DFT results

Crystal  Space group  Case  expt.  Method  Remark  Average volume per atom [Å^3/atom]
Ti3NiSi4  Pm, #6  -  -  PET-OMat-S (machine-learned potential)  -  14.2
LiInPI  R3m, #160  at 0.5 GPa  -  DFT (PBEsol)  -  23.9
marcasite FeS2  -  +1% biaxial strain in the (001) plane  unstrained FeS2 (Pnnm): volume 13.61 Å³/atom (diffraction)  PET-MAD-S 1.6 (machine-learned potential)  -  13.7
W2MoO9  P-3m1, #164  -1.5% uniaxial strain along [0001]  -  DFT (r2SCAN)  -  13.7
corundum-type Mg4Ta2O9  -  +1.2% biaxial strain in the (11-20) plane  unstrained Mg4Ta2O9 (P-3c1): volume 10.82 Å³/atom (diffraction)  DFT (r2SCAN)  -  10.9
Ti2IrPtSi4  Pm, #6  -  -  DFT (PBEsol)  -  14.2
W2Mo2Se7Te  Pm  -  -  GFN1-xTB (tight binding)  doubtful: it relaxed to a cell whose proportions differ from the given one's by over 8%  19.2
Gd2Tl2SbBi3  P6/mmm  -  -  PBE+U  -  31.8
Ga2AlAs2Sb  P3m1, #156  -  -  DFT (PBEsol)  -  24.7
TiSiC2  P63mc, #186  -2% biaxial strain in the (0001) plane  -  DFT (PBE)  -  11.5
Ga2AsCl  P-6m2, #187  -  -  rev-vdW-DF2  -  25.2
ordered Ta0.5Nb0.5Bi  Imm2, #44  -  -  DFT (PBE)  -  23.7
cubic perovskite SrNbO3  -  -1% uniaxial strain along [110]  unstrained SrNbO3 (Pnma): volume 13.07 Å³/atom (diffraction)  DFT (LDA)  -  12.7
rock-salt HfN  Fm-3m  -  volume 11.53 Å³/atom (diffraction)  RPBE  -  12.0
MnFePt2  P4/mmm, #123  -  -  DFT (PBEsol)  -  13.6
CdHfSb2  R3m, #160  at 1 GPa  -  MACE-MPA-0 (machine-learned potential)  doubtful: it relaxed to a cell whose proportions differ from the given one's by over 8%  34.4
ordered Hg0.375Zn0.625S  Pm, #6  +3% uniaxial strain along [010]  -  Stillinger-Weber (force field)  -  21.9
NaCl-type CdSe  -  +3.6% uniaxial strain along [111]  unstrained CdSe (P63mc): volume 28.05 Å³/atom (diffraction)  PW91  -  23.8
Ge7Si  Pmm2  -1.5% biaxial strain in the (100) plane  -  PET-MAD-S 1.6 (machine-learned potential)  -  22.1
Zr2P  P-62m, #189  -  -  SevenNet-0 (machine-learned potential)  -  18.9
Ga3N2As  P3m1, #156  -  -  DFT (PBEsol)  -  14.7
In5Sb4Bi  Imm2, #44  -0.75% biaxial strain in the (001) plane  -  DFT (PBEsol)  -  35.1
WAsSe4  I41/a, #88  -  -  PET-OMAD-S (machine-learned potential)  -  21.3
cubic SrF2  Fm-3m, #225  +1% biaxial strain in the (110) plane  unstrained SrF2 (Fm-3m): volume 15.54 Å³/atom (diffraction)  DFT (PBEsol)  -  16.2
W3Ta3PtAg  Pmmm  -  -  PET-MAD-S 1.6 (machine-learned potential)  -  16.6
tetragonal BaTiO3  P4mm  -  volume 12.81 Å³/atom (298 K, diffraction)  DFT (PBEsol)  -  12.7
Ti3Ni3SiGe2  P-62m, #189  -  -  DFT (PBEsol)  -  13.4
ordered HgS0.6Se0.4  Cm, #8  -  -  DFT (PBEsol)  -  26.7
anti-CdI2-type Ti2O  P-3m1  -  -  DFT (PBEsol)  -  11.9
Au4MnO4  I-42m, #121  -0.75% uniaxial strain along [001]  -  DFT (PBE)  -  16.3
Y2Sc3N5  C2/m  +3% biaxial strain in the (100) plane  -  DFT (PBEsol)  -  13.1
CdSnO2  P4/nmm  -  -  vdW-DF-cx  -  16.1